| Compound | Symmetry | System | measured | Functional | Remark | Result |
|---|---|---|---|---|---|---|
| tetragonal TiSnO₄ | No. 119 | - | - | PBE | - | volume per atom 13 Å³/atom |
| (100) tetragonal LuOs₂Si₂ surface | No. 139 | slab thickness = 6.2 Å | - | r2SCAN+rVV10 | - | E_vac − EF 4.6 eV |
| orthorhombic In₂VPO₈ | No. 38 | - | - | LDA | - | electron effective mass m* 0.53 m₀ |
| monoclinic Ga₅N₂As₃ | No. 5 | - | - | PBEsol | - | length of lattice vector a 11.41 Å; unit cell dimension b 5.180 Å; length of lattice vector c 8.125 Å; volumetric mass density 5.782 g/cm³; mean nearest-neighbour distance 2.117 Å; lattice angle β of the conventional cell 134.0 deg |
| rhombohedral YAlO₃ | No. 155 | neutral native yttrium interstitial (Yᵢ), 40-site supercell, all Δμ = 0 relative to the elemental phases | - | r2SCAN | - | defect formation energy 3.5 eV |
| WMoSe3Te | P3m1 | neutral W vacancy, 24-atom cell, from the pure elements | - | PBE+D3(BJ) | - | defect formation energy 4.8 eV |
| WO3 | P4/nmm | neutral O interstitial, 32-atom cell | - | PBEsol | - | maximum change in position of a host atom 0.039 Å |
| GaTe | - | neutral vacant tellurium site (Va_Te) in a sheet, supercell of 36 atoms | - | r2SCAN | doubtful | IP 5.4 eV |
| tetragonal ordered In₀.₅Ga₀.₂₅Al₀.₂₅Sb | No. 115 | neutral antimony-on-gallium antisite defect (Sb_Ga), 32-site supercell, all Δμ = 0 relative to the elemental phases | - | PET-OMat-S (machine-learned potential) | - | defect formation energy 1.2 eV |
| (010) orthorhombic ordered RuP₀.₅As₀.₅ surface | No. 31 | slab thickness = 5.6 Å | - | PBEsol | - | E_vac − EF 4.6 eV |
| (112̄0) hexagonal ordered Zr₀.₅Ti₀.₅N surface | No. 187 | slab thickness = 6.1 Å | - | PET-OMat-S (machine-learned potential) | - | specific surface energy 2.0 J/m² |
| (112̄0) trigonal Mg₃O₂Se surface | No. 164 | slab thickness = 9.9 Å | - | SevenNet-l3i5 (machine-learned potential) | - | specific surface energy 0.2 J/m² |
| (110) tetragonal Fe₃MnPtNi surface | No. 99 | slab thickness = 3.6 Å | - | MACE-MPA-0 (machine-learned potential) | - | specific surface energy 2.1 J/m² |
| monoclinic LaYTa₂O₈ | No. 3 | neutral native tantalum interstitial (Taᵢ), supercell of 24 atoms | - | HSEsol | - | calculated widest gap in the density of states around EF 2.963 eV; calculated energy gap between occupied and unoccupied states 0.941 eV; net magnetic moment of the simulation cell (spin only) 1 μB; maximum atom-resolved spin moment 0.359 μB |
| (110) ferroelectric NaNO₂ surface | - | slab thickness = 12.1 Å | bulk NaNO2 (Imm2): optical gap = 3.14 eV (293.15 K, optical absorption edge) | HSE06@PBE | - | calculated bandgap 4.4 eV |
| monoclinic HfSn₃Se₂S₆ | No. 12 | - | - | PBEsol | doubtful: it includes the strain energy of another functional's geometry | mixing energy relative to Sn₂SeS₃ and Hf₂SeS₃ in the P3̄m1 structure 53.75 meV per atom |
| 6H-CdI₂ | No. 164 | - | CdI2 (hexagonal): band gap = 3.47 eV | HSE06 | - | calculated bandgap 3.1 eV |
| (010) monoclinic HgZn₅Te₆ surface | No. 8 | slab thickness = 13.0 Å | - | PBEsol | - | specific surface energy 0.3 J/m² |
| hexagonal ordered GaSe₀.₅S₀.₅ | No. 187 | - | - | PBE0 | - | calculated widest gap in the density of states around EF 2.820 eV; calculated energy gap between occupied and unoccupied states 2.820 eV |
| rhombohedral MnGeCl₆ | No. 146 | sheet, 2L | - | rev-vdW-DF2 | - | energy of cleavage 0.2 J/m² |
| CoCuRh4O8 | F-43m | - | - | PBEsol | - | net magnetic moment μ 0.3 μB/atom |
| BP | - | (110) film, ≈10-Å-thick layer | - | HSE06@PBE | - | calculated lowest direct bandgap 2.372 eV |
| (111) cuprite Cu₂O surface | - | slab thickness = 4.9 Å | - | PBEsol+D3(BJ) | doubtful: it includes the strain energy of another functional's geometry | specific surface energy 1.3 J/m² |
| cubic perovskite KMnF₃ | No. 221 | - | ordered moment = 5 μB (perovskite, for Mn) | r2SCAN | - | maximum atom-resolved spin moment 4.629 μB |
| orthorhombic TiTaSi₄ | No. 22 | zirconium replacing titanium (Zr_Ti), site fraction 1/6 | - | r2SCAN | - | length of lattice vector a 4.820 Å; unit cell dimension b 8.333 Å; length of lattice vector c 8.605 Å; average distance from the dopant site to its 14 nearest neighbors 2.885 Å; lattice volume change on a per-atom basis 1.416 % |
| (001) orthorhombic HfZr₂N₃ surface | No. 71 | slab thickness = 19.3 Å | - | PBEsol | - | mean nearest-neighbour distance 2.216 Å; z_max − z_min of the slab's atomic positions 17.41 Å; closest atom–atom distance 2.137 Å |
| tetragonal B₃P₂As | No. 119 | - | - | MACE-MPA-0 (machine-learned potential) | - | volume per atom 12 Å³/atom |
| rocksalt NiH | - | - | formation enthalpy = -4.4 kJ/mol | PBE | - | E_form 0.0 eV/atom |
| (112̄0) rhombohedral ScAgS₂ surface | No. 160 | slab thickness = 7.4 Å | - | RPBE | - | IP 5.5 eV |
| monoclinic Hf₃GeSi₂N₈ | No. 6 | - | - | GLLB-SC | - | electron effective mass m* 0.41 m₀ |
| cubic Ca₄Mg₃PbGe₄ | No. 215 | - | - | PBE | - | E_form -0.4 eV/atom |
| (111) cubic Be₃Mn surface | No. 221 | slab thickness = 9.3 Å | - | LDA | - | density of states N(E) averaged over approximately EF ± 0.2 eV 0.513 states/eV per atom; spin polarisation in the vicinity of the Fermi level 0.46 %; maximum atom-resolved spin moment 0.050 μB |